First-principles data

BaTi₄O₉ [No. 59] | r2SCAN+rVV10 | energy of cohesion 6.82 eV atom⁻¹
SrMgSnSe₄ [No. 43] | HSE06+D3 | calculated minimum direct energy gap 2.94 eV
blue gold (AuIn₂) | HSEsol | ΘD 187 K; vs expt.: Debye temperature 187 K (CaF2 type, calorimetric, extrapolated to 0 K)
Tl₂BiP₂S₇ [No. 15] | PBE0 | unit cell dimension a 23.445 Å | b-axis length 6.787 Å | c 19.239 Å | β 120.15 degrees
monoclinic ZnAs₂, on the r2SCAN structure | LAK | calculated minimum direct energy gap 0.76 eV; vs expt.: band gap 0.9 eV (298 K)
ScPd [No. 221] | r2SCAN+D4 | unit cell dimension a 3.285 Å; vs expt.: a = 3.283 Å (experimental lattice constant quoted from earlier work)
rhombohedral perovskite CsGeCl₃, on the r2SCAN+rVV10 structure | PBE0 | calculated VBM–CBM gap 3.1 eV
K3Nb2AsSe11 [Cc] | optB86b-vdW | unit cell dimension a 14.879 Å | b-axis length 12.878 Å | c 9.884 Å | β 100.04 degrees
cubic BP | DFT-PBE | volume per atom 12 Å³ per atom; vs expt.: volume 11.68 Å³/atom (diffraction)
paraelectric SbSI [Pnma], on the r2SCAN+rVV10 structure | r2SCAN+rVV10 with independent particles and HSE06's gap, where absorption reaches 1 per μm (remark: by direct transitions alone, 0.16 eV above the indirect gap) | calculated optical band gap energy 2.42 eV; vs expt.: optical gap 1.95 eV (paraelectric, 300 K, optical absorption edge)
Bi₄Ge₃O₁₂ [No. 220] | DFT-r2SCAN | formation energy from the elements -1.6 eV atom⁻¹
olivine-type Cd2GeO4 [Pnma], on the r2SCAN structure | evGW0 | calculated minimum direct energy gap 3.50 eV